Calculated properties

crystal, symmetry, system, theory, remark, result, lab value
HfZrSe3Te, P21/m, -, MS2, -, DOS near EF (about ±0.4 eV) 0.164 states/eV per atom, -
silicon-XII, -, "under uniaxial strain of +1% in the [0001] direction, other dimensions fixed", PBE, -, calculated bandgap energy 0.00 eV, "unstrained Si (diamond, Fd-3m): band gap 1.11 eV (298 K)"
IGZO, "R3m, rhombohedral", -2.4% (0001) biaxial strain, SevenNet-l3i5 (machine-learned potential), -, lowest zone-centre optic mode frequency (negative when imaginary) 82.11 1/cm, -
ZrSiC2, "R3m, rhombohedral", -, PBE0, -, calculated min. direct gap 2.448 eV, -
Cd2SnSiN4, "Pc, monoclinic", [010]–[001] shear strain: +4.5%, MACE-MPA-0 (machine-learned potential), -, elastic strain energy 5.404 meV/atom; shear stress component 2.726 GPa, -
Fe3Si, Pm-3n, on the lattice of V3Si, PW91, -, DOS near EF (about ±0.2 eV) 0.688 states/eV per atom; spin polarization around the Fermi energy -18.77 %; highest spin moment of any atom 2.385 μB, unstrained Fe3Si (Fm-3m): ordered moment 2.4 μB (for Fe)
TiIrSi2, "P2_1/m, monoclinic", "under uniaxial strain of +2.25% in the [001] direction, other dimensions fixed", PBEsol, -, "DOS near EF (about ±0.2 eV) 0.588 states/eV per atom; elastic strain energy 5.155 meV/atom; uniaxial stress (+ tensile, − compressive) 5.072 GPa", -
TaWCo6, "P-6m2, hexagonal", ferromagnetic (0001) sheets with alternating magnetization, PBEsol, -, DOS near EF (about ±0.2 eV) 0.967 states/eV per atom; highest spin moment of any atom 0.000 μB; ΔE vs. the FM-initialized calculation 0.00 meV per Co atom, -
In3GaAl2N6, P3m1, -3% uniaxial strain along [0001], PBEsol, -, unit cell dimension a 3.361 angstrom; unit cell dimension c 15.85 angstrom; ρ_calc 5.915 g/cm^3; mean nearest-neighbor separation 1.979 angstrom; shortest center-to-vertex distance in the Ga coordination polyhedron 1.930 angstrom; longest Ga–X distance (X = first-shell neighbor) 2.011 angstrom, -
TaP, P-6m2, -, PBEsol, -, average Fermi velocity 4.050 10⁵ m/s, -
RuCoNiSi6, "P3m1, trigonal", -, MACE-MPA-0 (machine-learned potential), -, atomic volume 13.8 A^3/atom, -
Co3HgC, "Pm-3m, cubic", -, PW91, -, DOS near EF (about ±0.2 eV) 1.099 states/eV per atom; spin polarization around the Fermi energy -53.83 %; highest spin moment of any atom 0.456 μB, -
LiNa2SbI6, "P4/m, tetragonal", -, PBE, without LO-TO splitting, highest optical phonon frequency at Γ 158 1/cm, -
Y3Sc2Ga3N8, "Cm, monoclinic", -, r²SCAN+rVV10, doubtful, harmonic average of the effective mass of holes over crystal directions 1.994 mₑ, -
tetragonal Ruddlesden-Popper Sr3Hf2O7, -, at 10 GPa, HSE06, -, calculated bandgap energy 5.26 eV, -
zirconium nitride, "Fm-3m, cubic", using the InN cell parameters, r2SCAN, -, c44 122.9 GPa; ν (Hill average) 0.232; longitudinal wave velocity of the polycrystalline aggregate 7.657 km/s; polycrystalline shear wave velocity 4.526 km/s; Debye temperature ΘD from the average sound velocity 641.3 K, "unstrained ZrN (B1, Fm-3m): Debye temperature 515 K (calorimetric, computed per mole of metal atoms only, low-temperature specific heat); unstrained ZrN (Fm-3m): Poisson's ratio 0.26; unstrained ZrN (rock salt, Fm-3m): C44 138 GPa"
YLuAl2O6, P-3m1, +0.8% biaxial strain in the (10-10) plane, mBJ, -, harmonic average of the effective mass of holes over crystal directions 1.716 mₑ, -
Ti2Ni2AlP, "R3m, rhombohedral", -, PBEsol, -, calculated bandgap energy 0.37 eV, -
Ga5P2Bi3, "Imm2, orthorhombic", -1.5% (100) biaxial strain, PBE, -, elastic strain energy 4.071 meV/atom; mean in-plane normal stress in the tension-positive convention -1.484 GPa, -
SnGeSi10, "Cm, monoclinic", -, PBE, -, calculated min. direct gap 0.452 eV, -
AlIn2Ga3N6, "Cm, monoclinic", -, LDA, -, harmonic average of the effective mass of holes over crystal directions 0.388 mₑ, -
TaNb3As2Bi2, "Cm, monoclinic", -, PET-OMat-S (machine-learned potential), -, bulk modulus B0 131 GPa, -
Gd2LaRu8C6, "Fmmm, orthorhombic", -, PBE+U, -, unit cell dimension a 5.479 angstrom; b-axis length 9.806 angstrom; unit cell dimension c 16.70 angstrom, -
strontium aluminum tantalate, "P4/mmm, tetragonal", -, PBEsol, -, atomic volume 12.0 A^3/atom, -